First-principles data

With PET-OMAD-S (machine-learned potential), we obtain for GaAl3N3P (P3m1) an elastic constant C44 of 69.75 GPa, a Poisson's ratio (Hill average) of 0.288, a Vickers hardness (empirical estimate) of 10.91 GPa, a longitudinal speed of sound in a polycrystal of 8.153 km/s, a transverse speed of sound in a polycrystal of 4.446 km/s and an elastic Debye temperature of 632.9 K.
With HSE06@PBE, we obtain for an isolated sheet of monoclinic Ga2TeSe (No. 8) (layer number N = 1) (remark: doubtful) an electron affinity of 3.57 eV.
As measured, CdTe (P63mc) has a band gap of 1.47 eV (film, UV-Vis absorption). With HSE06@PBE, we obtain for the (10-10) face of wurtzite CdTe (16.2 Å thick) a calculated band gap of 1.70 eV.
Calculations on TiAl (C2/m) with PBEsol yield a shortest distance between two atoms of 2.736 Å.